DFT results

Compound; Space group; lab value; Theory; Remark; Result
SnIn2MgN4; #121; -; DFT-HSE06; doubtful; energy of formation -0.12 eV per atom
wurtzite CdS; -; band gap 2.44 eV (hexagonal (wurtzite), powder, UV-Vis diffuse reflectance); DFT-HSE06; -; calculated band gap 2.23 eV
AgHf2; #139; -; DFT-r2SCAN; -; "resistivity from phonons at 300 K (in the basal plane) 17.98 μΩ cm; resistivity from phonons at 300 K (along c) 18.73 μΩ cm; electron-phonon coupling constant λ 0.200; electrons' mean free path at 300 K 12.93 nm"
Ta2Ti2CN; P-3m1; -; PET-MAD-S 1.6 (machine-learned potential); -; lowest optical phonon at the zone centre (negative if imaginary) 75.21 cm⁻¹
Mo3S4Se2; #8; -; optB88-vdW; doubtful: it includes the strain energy of another functional's geometry; energy of formation -0.73 eV per atom
CsRb2Na3As2; R-3m; -; r2SCAN+SOC; -; energy of formation -0.45 eV per atom
Ga2Al2Cr; #69; -; DFT-PBEsol; -; bulk modulus 97 GPa
Ag4ScZr3; #107; -; MACE-MPA-0 (machine-learned potential); -; "elastic constant C44 63.34 GPa; Poisson's ratio (Hill average) 0.331; longitudinal speed of sound in a polycrystal 4.349 km/s; transverse speed of sound in a polycrystal 2.187 km/s; elastic Debye temperature 268.6 K"